Calculated properties

DFT-PBEsol predicts that hexagonal intermetallic PrPtPdIn (P6₃mc) has a mean atomic volume of 20 Å^3/atom.
optB88-vdW predicts that rhombohedral copper aluminum indium oxide (Cu₂AlInO₄) (R-3m) (remark: doubtful) has a directionally averaged hole effective mass (harmonic mean) of 1.366 m_e.
rev-vdW-DF2 predicts that triclinic Te₂O₃F₂ (P-1) (+2.4% strain applied along the [100] axis) has a mean atomic volume of 14 Å^3/atom.
vdW-DF3-opt1 predicts that NbF4 (I4/mmm) (+3% biaxial strain in the (001) plane) has a calculated band gap of 0.0 eV.
DFT-PBEsol gives monoclinic nickel germanide (NiGe₂) (C2/m) a mean atomic volume of 15 Å^3/atom.
GW (G₀W₀@r2SCAN) gives triclinic C₆H₁₂Se₂ (P-1) a calculated band gap of 4.1 eV.
AM05 predicts that tetragonal intermetallic Sc₂Ru₄GaZn (P4/mmm) has a DOS near EF (about ±0.2 eV) of 1.132 states/eV per atom.
SOGGA predicts that ilmenite-type ZnSiO3 (R-3) (+2.4% uniaxial strain along [0001]) (remark: doubtful) has a directionally averaged hole effective mass (harmonic mean) of 1.800 m_e.
DFT-PBEsol gives trigonal strontium scandium zirconium oxide (Sr₃Sc₂ZrO₉) (P-3m1) a mean atomic volume of 14 Å^3/atom.
HSE12s predicts that trigonal Nb₃Cr₃C₂N₄ (P3m1) has a net spin moment of 0.6 μB per atom.
DFT (r2SCAN) gives cubic plutonium antimonide (PuSb) (Pm-3m) a net spin moment of 2.9 μB per atom. When PuSb (Fm-3m) is measured, the saturation moment per atom is 0.335 μB (magnetization along the easy [100] axis).
DFT (r2SCAN) gives trigonal Ca₂Au₂AsSb (P3m1) a DOS near EF (about ±0.2 eV) of 0.045 states/eV per atom.
DFT-PBEsol predicts that orthorhombic Pb₂Hg₆Se₄Te₃S (Fmm2) has a calculated band gap of 0.3 eV.
r2SCAN+rVV10 predicts that cubic magnesium nickel phosphide (Mg₃Ni₃P₄) (P-43m) has a DOS near EF (about ±0.2 eV) of 0.414 states/eV per atom.
DFT (r2SCAN) gives tetragonal intermetallic AuInSn₄ (I-4m2) (lattice fixed to that of AuAgSn₄) a DOS near EF (about ±0.2 eV) of 0.503 states/eV per atom.
DFT (LDA) gives hcp Ru (P63/mmc) (+3.38% shear strain between [1-100] and [0001]) a calculated band gap of 0.0 eV. Measurements on unstrained Ru (hexagonal, P63/mmc) find a band gap of 0 eV (a metal, no gap).
r2SCAN0 gives orthorhombic CI₃F (Pnma) (at a pressure of 3 GPa) a calculated band gap of 3.5 eV.
DFT-PBEsol predicts that Cs2PtBi2 (Cmcm) has a VRH shear modulus G of 6.17 GPa, a Young's modulus E in the Hill approximation of 16.16 GPa, a Poisson's ratio (Voigt–Reuss–Hill average) of 0.309, a longitudinal wave speed cL in a polycrystal of 1.742 km s⁻¹ and a S-wave velocity of the polycrystalline material of 0.915 km s⁻¹.
DFT (r2SCAN) predicts that orthorhombic intermetallic CoPt₂NiAl₄ (Cmmm) has a density of 9.878 g/cm3, a mean NN distance of 2.523 angstrom, a unit cell dimension a of 6.125 angstrom, a lattice constant b of 11.91 angstrom, a length of lattice vector c of 2.838 angstrom and an average Co-site bond length (14 nearest neighbors) of 2.686 angstrom.
hybrid DFT (HSE06) gives Na2AgTl3S6 (C2/m) (+2.25% biaxial strain in the (001) plane) a mean atomic volume of 22 Å^3/atom.
PET-OMat-S (machine-learned potential) gives ScGa2AlN4 (Pm) (+2.25% shear strain between [100] and [010]) a strain energy of 1.560 meV/atom and a σ_shear of 1.806 GPa.
DFT (r2SCAN) gives Sb3SeS (Cmcm) (remark: doubtful) a DOS near EF (about ±0.2 eV) of 0.290 states/eV per atom.
DFT (LDA) predicts that rhombohedral strontium bismuth oxide (Sr₃BiO₆) (R-3) (-1% strain applied along the [0001] axis) has a strain energy of 0.488 meV/atom and a σ_uniaxial (tensile > 0) of -0.812 GPa.
rSCAN predicts that TaW5Mo4 (P4/mmm) (+3% biaxial strain in the (001) plane, other dimensions held) has a reflectivity at 589 nm of 57.44 %, a real refractive index (589 nm) of 3.722, a 589 nm extinction coefficient of 3.562, a real refractive index (193 nm) of 0.961 and a 193 nm extinction coefficient of 3.051.